Calculated properties

When AlAuS<sub>2</sub> (I4/mcm) (on the lattice of InAlS2) is calculated with DFT-PBEsol, the mean density of states in a window of roughly ±0.2 eV centred on E<sub>F</sub> is 0.223 states/eV per atom.

When Ag5Sr (P6/mmm) is measured, the volume is 21.47 Å³/atom (diffraction). We ran DFT-r2SCAN on Ag<sub>5</sub>Sr (F-43m) and found that its V/N is 20.9 Å3/atom.

When VLiNaKS<sub>4</sub> (I-4) is calculated with WC, the calculated VBM–CBM gap is 1.27 eV.

Experimentally, SnPbO3 (Fd-3m) has a band gap of 2.8 eV (powder, UV-vis diffuse reflectance). When SnPbO<sub>3</sub> (R-3) is calculated with DFT-HSE06, the calculated VBM–CBM gap is 4.31 eV.

When PtCo<sub>3</sub>N (Pm-3m) (+2% biaxial strain in the (001) plane) is calculated with LDA (VWN), the mean density of states in a window of roughly ±0.2 eV centred on E<sub>F</sub> is 1.139 states/eV per atom, the spin polarisation near the Fermi level is -65.55 % and the maximum site-projected spin moment is 1.533 μ_B.

When AlAgS<sub>2</sub> (P3m1) is calculated with DFT-r2SCAN (remark: without LO-TO splitting), the highest optical phonon frequency at Γ is 445 cm^-1.

We ran DFT-r2SCAN on half-Heusler PdZrGe (F-43m) and found that its density is 7.775 g/cc, its average nearest-neighbor distance ⟨d<sub>NN</sub>⟩ is 2.657 Å, its unit-cell edge length a is 6.135 Å and its avg. NN distance at the Zr site (4 neighbors) is 2.657 Å.

We ran DFT-r2SCAN on ordered Ga<sub>0.25</sub>Al<sub>0.75</sub> (Cmmm) and found that its density is 3.875 g/cc, its average nearest-neighbor distance ⟨d<sub>NN</sub>⟩ is 2.831 Å, its unit-cell edge length a is 5.715 Å, its unit cell dimension b is 7.959 Å, its c-axis length is 2.839 Å and its avg. NN distance at the Ga site (12 neighbors) is 2.837 Å.

We ran DFT-HSE06 on ScAlO3 (P21/m) (-1.5% biaxial strain in the (100) plane) and found that its calculated VBM–CBM gap is 6.72 eV.

We ran DFT-r2SCAN on SnIrCa (P4/nmm) (at 4.5 GPa) and found that its mean density of states in a window of roughly ±0.2 eV centred on E<sub>F</sub> is 0.437 states/eV per atom.

We ran HSEsol on ordered In<sub>0.4</sub>Al<sub>0.6</sub>As<sub>0.4</sub>Sb<sub>0.6</sub> (R3m) and found that its V/N is 28.2 Å3/atom.

We ran DFT-PBEsol on ZnPtTiMg (F-43m) and found that its Debye temperature from elastic wave velocities is 325.7 K.

When ordered Sn<sub>2</sub>Se<sub>1.5</sub>S<sub>1.5</sub> (P2/m) is calculated with rVV10, the V/N is 25.6 Å3/atom.

When PdPtSi (F-43m) is calculated with SCAN, the V/N is 14.9 Å3/atom.

When double perovskite NbAlSr<sub>2</sub>O<sub>6</sub> (-0.5% biaxial strain in the (110) plane) is calculated with DFT-HSE06, the calculated VBM–CBM gap is 4.50 eV.

When Mo<sub>4</sub>NbSi (Amm2) is calculated with DFT-PBEsol, the bulk modulus K is 246 GPa.

We ran LAK on ZnAgAu<sub>2</sub> (P4/mmm) (remark: doubtful: it includes the strain energy of another functional's geometry) and found that its enthalpy of formation is -0.10 eV/atom.

When ordered K<sub>0.5</sub>Na<sub>0.5</sub>LiSe (P4mm) is calculated with DD-r2SCANH, the calculated minimum direct band gap is 4.074 eV.

When ordered W<sub>0.5</sub>Mo<sub>0.5</sub>Pt<sub>2</sub> (P4/mmm) is calculated with optB88-vdW, the elastic tensor component C<sub>33</sub> is 400.0 GPa, the elastic tensor component C<sub>44</sub> is 101.8 GPa, the Poisson's ratio (Voigt–Reuss–Hill average) is 0.314, the longitudinal sound speed in the polycrystalline material is 4.656 km s⁻¹, the transverse acoustic velocity v<sub>T</sub> in polycrystalline form is 2.423 km s⁻¹ and the Debye temperature from elastic wave velocities is 322.9 K.

We ran DFT (LDA) on BaAuSn (P-6m2) and found that its mean density of states in a window of roughly ±0.2 eV centred on E<sub>F</sub> is 0.455 states/eV per atom and its mean Fermi velocity ⟨v<sub>F</sub>⟩ is 4.918 10⁵ m/s.

We ran MS-PBEl on Mg2CdZn2O5 (I-4m2) and found that its harmonic average of the effective mass of holes over crystal directions is 0.959 m0.

When TaKAs<sub>2</sub> (I-42d) (-0.8% biaxial strain in the (001) plane) is calculated with r2SCAN+SOC, the V/N is 33.6 Å3/atom.

When Ga<sub>3</sub>MgCa<sub>2</sub> (R-3m) is calculated with DFT-PBEsol, the lowest optical phonon frequency at Γ (imaginary shown as negative) is 86.99 cm^-1, the phonon-limited basal-plane resistivity at room temperature is 13.28 uOhm cm, the phonon resistivity ρ<sub>ph</sub> parallel to c at room temperature is 22.60 uOhm cm, the electron-phonon coupling constant λ is 0.489 and the conduction-electron mean free path at room temperature is 7.448 nm.

We ran DFT (LDA) on Zn<sub>2</sub>TiSb (I-4m2) and found that its mean density of states in a window of roughly ±0.2 eV centred on E<sub>F</sub> is 0.512 states/eV per atom and its mean Fermi velocity ⟨v<sub>F</sub>⟩ is 3.794 10⁵ m/s.

We ran DFT-HSE06 on Pd<sub>3</sub>Ti<sub>2</sub>Mg (P4/mmm) and found that its lowest optical phonon frequency at Γ (imaginary shown as negative) is 69.14 cm^-1.

When IrRuNbMg (F-43m) is calculated with DFT-r2SCAN, the shear modulus (VRH average) is 118.2 GPa, the modulus of elasticity (Hill average) is 301.1 GPa, the elastic tensor component C<sub>11</sub> is 376.5 GPa, the elastic tensor component C<sub>12</sub> is 144.9 GPa, the elastic tensor component C<sub>44</sub> is 119.8 GPa and the Poisson's ratio (Voigt–Reuss–Hill average) is 0.274.

When HgNaRbF<sub>6</sub> (P312) is calculated with DFT-r2SCAN (remark: doubtful: a missing or small moment may come from starting with too little spin, or none; without LO-TO splitting), the highest optical phonon frequency at Γ is 452 cm^-1.

We ran PET-MAD-S 1.6 (machine-learned potential) on ordered Mg<sub>0.5</sub>Zn<sub>0.5</sub>CuGa (P-3m1) and found that its shear modulus (VRH average) is 16.85 GPa, its modulus of elasticity (Hill average) is 47.11 GPa, its elastic tensor component C<sub>11</sub> is 160.2 GPa, its elastic tensor component C<sub>12</sub> is 90.40 GPa, its elastic tensor component C<sub>13</sub> is 50.49 GPa and its elastic tensor component C<sub>33</sub> is 73.65 GPa.

We ran DFT-r2SCAN on Be2SSe (P-4m2) (+2% biaxial strain in the (100) plane) and found that its V/N is 16.3 Å3/atom.

We ran DFT-r2SCAN on Al<sub>3</sub>B<sub>4</sub>N<sub>7</sub> (R3m) (at 10 GPa) and found that its unit-cell edge length a is 2.775 Å, its c-axis length is 47.80 Å, its density is 3.474 g/cc, its average nearest-neighbor distance ⟨d<sub>NN</sub>⟩ is 1.604 Å, its minimum first-shell distance around Al is 1.768 Å and its longest center-to-vertex distance in the Al coordination polyhedron is 1.853 Å.

When ordered ZnSi<sub>0.75</sub>Ge<sub>0.25</sub>N<sub>2</sub> (P1) (at 1.5 GPa) is calculated with DFT-r2SCAN, the calculated minimum direct band gap is 3.677 eV.

When WC-type RuB is calculated with DFT-r2SCAN, the mean density of states in a window of roughly ±0.2 eV centred on E<sub>F</sub> is 0.260 states/eV per atom and the mean Fermi velocity ⟨v<sub>F</sub>⟩ is 7.009 10⁵ m/s.